Computed values

DFT-PBEsol run on YZnPO (space group R-3m), -1.6% biaxial strain in the (10-10) plane finished: unit-cell parameter a = 3.865 angstrom, c = 29.51 angstrom, ρ = 5.325 g/cm³, ⟨d_NN⟩ = 2.280 angstrom, smallest first-neighbour distance of yttrium = 2.219 angstrom, distance from Y to its farthest first-shell neighbor = 2.296 angstrom; vs experiment: unstrained YZnPO (R-3m): a = 3.883 Å
DFT-PBEsol run on Ag9In2Sn (space group P2/m) (remark: doubtful: the k-mesh, or the interpolation on it, may be too coarse) finished: unit-cell parameter a = 5.856 angstrom, lattice parameter b = 4.184 angstrom, c = 9.217 angstrom
DFT-PBE run on KNaGeAs2 (space group Ima2) finished: unit-cell parameter a = 6.645 angstrom, lattice parameter b = 6.796 angstrom, c = 12.92 angstrom, ρ = 3.239 g/cm³, ⟨d_NN⟩ = 2.792 angstrom
DFT-PBEsol run on LiTaO3 (space group P4/mbm) finished: unit-cell parameter a = 5.373 angstrom, c = 3.919 angstrom, ρ = 6.924 g/cm³, ⟨d_NN⟩ = 2.051 angstrom; vs experiment: LiTaO3 (3m, R3c): density = 7.45 g/cm³ (single crystal)